Calculated properties

When BaFe<sub>8</sub>CoSi<sub>4</sub> [I4/mcm] is calculated with DFT-r2SCAN (remark: the magnetic order is undecided), the maximum on-site magnetic moment is 2.79 μ_B, the magnetization is 1.34 T, the magnitude of the spin polarisation P at the Fermi energy is 33 % and the FM stabilisation energy against the most favourable competing order is 3 meV per magnetic atom.

We ran DFT-HSE06 on SrMn<sub>11</sub>SeS<sub>11</sub> [Cm] (remark: the magnetic order is undecided) and found that its maximum on-site magnetic moment is 4.46 μ_B, its magnetization is 0.13 T and its FM stabilisation energy against the most favourable competing order is -57 meV per magnetic atom.

When Hg10PbS8Se4Tc [P1] is calculated with r²SCAN+rVV10, the maximum on-site magnetic moment is 2.97 μ_B, the magnetization is 0.00 T and the FM stabilisation energy against the most favourable competing order is -21 meV per magnetic atom.

In the lab, CuV2O6 (triclinic, P-1) shows an ordered moment of 0.7 μB (for Cu, 0 K, powder neutron diffraction with NMR extrapolation). When CuV<sub>2</sub>O<sub>6</sub> [C2/c] is calculated with r²SCAN+U (remark: the magnetic order is undecided), the maximum on-site magnetic moment is 0.66 μ_B, the magnetization is 0.09 T and the FM stabilisation energy against the most favourable competing order is 0.0 meV per magnetic atom.

We ran r²SCAN0 on Ca15NiO16 [Immm] (remark: the magnetic order is undecided) and found that its maximum on-site magnetic moment is 1.79 μ_B and its magnetization is 0.00 T.

We ran DFT-r2SCAN on CsTiNbVW8Si22N44 [Pm] and found that its maximum on-site magnetic moment is 0.38 μ_B, its magnetization is 0.00 T and its FM stabilisation energy against the most favourable competing order is -15.8 meV per magnetic atom.

When Na<sub>2</sub>Pd<sub>9</sub>Hg [P4/mmm] is calculated with DFT-r2SCAN (remark: the magnetic order is undecided), the maximum on-site magnetic moment is 0.18 μ_B, the magnetization is 0.07 T, the magnitude of the spin polarisation P at the Fermi energy is 8 % and the FM stabilisation energy against the most favourable competing order is 0.0 meV per magnetic atom.

We ran r²SCAN+U on Fe<sub>7</sub>CrMo<sub>12</sub>O<sub>48</sub> [R3] (remark: the magnetic order is undecided) and found that its maximum on-site magnetic moment is 4.04 μ_B, its magnetization is 0.12 T and its FM stabilisation energy against the most favourable competing order is -8 meV per magnetic atom.